DFT results

- V48Ga15BC15O (P1): r2SCAN magnetic moment 0.00 μB/atom
- CoNiPt2 (P4/mmm): r2SCAN volume 13.3 Å³/atom
- FeTiN2 (I41/amd, No. 141): r2SCAN largest atomic moment 3.42 μB, magnetisation 0.00 T, size of the spin polarisation at Fermi level 0.00 %, lead of parallel spins over the best other order -23 meV per magnetic atom
- Zn3TeS2 (Cc, No. 9): r²SCAN+rVV10 shear modulus 31 GPa, Young's modulus 82 GPa
- Y2MgTe4 (Pnma, No. 62): r²SCAN+rVV10 volume 34.5 Å³/atom
- Ni2Rh3Hg2Zn3Al (I4mm, No. 107): r2SCAN magnetic moment 0.00 μB/atom
- cubic Laves phase YCo2, no spin: r2SCAN volume 14.6 Å³/atom [experiment: YCo2 (Fd-3m): volume = 15.65 Å³/atom (diffraction)]
- Ta2NbB6 (P-3m1, No. 164): r2SCAN volume 9.8 Å³/atom
- SnGeO2F4 (P-1): r²SCAN+rVV10 density 5.41 g/cm³, energy above competing phases 38 meV/atom, cohesive energy 4.40 eV/atom
- CaPbN (P4/nmm, No. 129): r²SCAN+rVV10 formation energy -0.61 eV/atom
- W4B3 (C2/m, No. 12): r2SCAN formation energy -0.23 eV/atom
- Sc4Al2O9 (P-3c1, No. 165), (01-12)-oriented surface: r2SCAN semilocal ionisation energy 6.18 eV, semilocal electron affinity 1.28 eV
- Hf2Sn (C2/m, No. 12), (11-1)-oriented surface: r2SCAN surface energy 1.61 J/m2
- Be2GeSiN4 (Pc, No. 7), (010)-oriented surface: r2SCAN ionization potential 5.71 eV
- Zr3N4 (Fd-3m, No. 227): r2SCAN (remark: without LO-TO splitting) highest zone-center phonon 784 cm-1
- Cd5(SH)S4Cl (Pmn21, No. 31): DD-RSH-CAM theoretical band gap by DD-RSH-CAM 3.10 eV
- B2S3 (Cc, No. 9): HSE06 theoretical band gap 3.02 eV [experiment: B2S3 (phase not stated): band gap = 3.7 eV]
- BaFe3Si3 (P63/m): r2SCAN shear modulus 18 GPa, Young's modulus 47 GPa
- KCuPtS3 (P63/mcm, No. 193): r2SCAN energy of the cheapest swap of two unlike atoms 2.43 eV
- Mg4W3TeO16 (P2, No. 3), (100)-oriented surface: r2SCAN surface energy 2.91 J/m2
- NaTl2Sr(BO3)3 (R3, No. 146): r2SCAN volume 12.0 Å³/atom
- In2SnN2 (P63/mmc, No. 194): r2SCAN formation energy 0.35 eV/atom
- Ba2P (Fm-3m): r²SCAN+rVV10 formation energy -1.04 eV/atom
- Ra2OsO6 (Fm-3m, No. 225): r2SCAN density 8.27 g/cm³, energy above competing phases -83 meV/atom, cohesive energy 5.16 eV/atom
- Ti5TaAlSnO (Pmn21): r2SCAN (remark: the magnetic order is undecided) largest atomic moment 0.14 μB, magnetisation 0.06 T, size of the spin polarisation at Fermi level 10 %, lead of parallel spins over the best other order 0.7 meV per magnetic atom
- La7SnTa7MoO32 (P1, No. 1): r²SCANh volume 13.7 Å³/atom
- Rb2CuTaTe4 (Fddd, No. 70): HSE06 theoretical band gap 1.54 eV
- Mg17Ga12 (I-43m, No. 217), (211)-oriented surface: r2SCAN surface energy 0.73 J/m2
- CoTi2O2(PO4)2 (P21/c, No. 14): r²SCAN+U bulk modulus 105 GPa
- WIr8Tl (Cmmm): r2SCAN formation energy -0.04 eV/atom
- Zr2AsO2 (P-3m1): r2SCAN shear modulus 53 GPa, Young's modulus 144 GPa
- SrLaAlTiO6 (R3, No. 146): r2SCAN electronic permittivity by r2SCAN 4.76